| compound | symmetry | case | method | remark | result | observed |
|---|---|---|---|---|---|---|
| Al2ScB2N5 | Imm2 | on the lattice of GaAl2B2N5 | LDA | - | calculated direct band gap 1.980 eV | - |
| AlCaNO | Pmc2_1 | - | HSE06 | - | calculated direct band gap 3.581 eV | - |
| SnCdK2S4 | I-42m | at 3 GPa | DSH | - | calculated direct band gap 4.083 eV | - |
| AgSeO3 | P2_1/m | +4.5% biaxial strain in the (001) plane | r2SCAN+D4 | - | calculated direct band gap 0.915 eV | - |
| AlScYN3 | P3m1 | +1.6% uniaxial strain along [1-100] | HSE06 | - | calculated direct band gap 2.635 eV | - |
| ordered Ga1.5Al1.5BAs4 | R3m | - | HLE17 | - | calculated direct band gap 0.454 eV | - |
| Al5Sb3Se3 | Pmm2 | on the lattice of Al5As3Se3 | rSCAN | - | calculated direct band gap 0.483 eV | - |
| YSbO2F2 | P-4m2 | - | optB88-vdW | - | calculated direct band gap 2.481 eV | - |
| NbLa2KO6 | C2/m | - | evGW0@r2SCAN | - | calculated direct band gap 5.897 eV | - |
| ordered Al0.5Ga0.5N | R3m | - | vdW-DF-C09 | - | calculated direct band gap 2.547 eV | - |
| 3R-WSe2 | R3m | - | GFN1-xTB (tight binding) | doubtful: it relaxed to a cell whose proportions differ from the given one's by over 8% | calculated direct band gap 2.026 eV | WSe2 (2H, P63/mmc): smallest direct gap 1.71 eV (77 K, A exciton transition energy, exciton binding not added) |
| Be2SrPAs | I4mm | - | HSE06 | - | calculated direct band gap 1.395 eV; directional harmonic mean hole mass ⟨1/m_h*⟩⁻¹ 0.239 m₀ | - |
| ordered SnS1.5Se0.5 | P-1 | +1.6% biaxial strain in the (100) plane, other dimensions held | PBE0 | - | calculated direct band gap 2.372 eV | - |
| Sb2S2Se | R-3m | - | PBE0-1/3 | - | calculated direct band gap 1.919 eV | Sb2S2Se (alloy, Pnma): band gap 1.42 eV (film, optical transmission) |
| hexagonal close-packed Ar | - | at 4 GPa | SG4 | - | calculated direct band gap 9.178 eV | Ar (fcc, Fm-3m) at ambient pressure: band gap 14.2 eV |
| ordered BaS0.75Se0.25 | Pm-3m | - | HSE06 | - | calculated direct band gap 3.017 eV | - |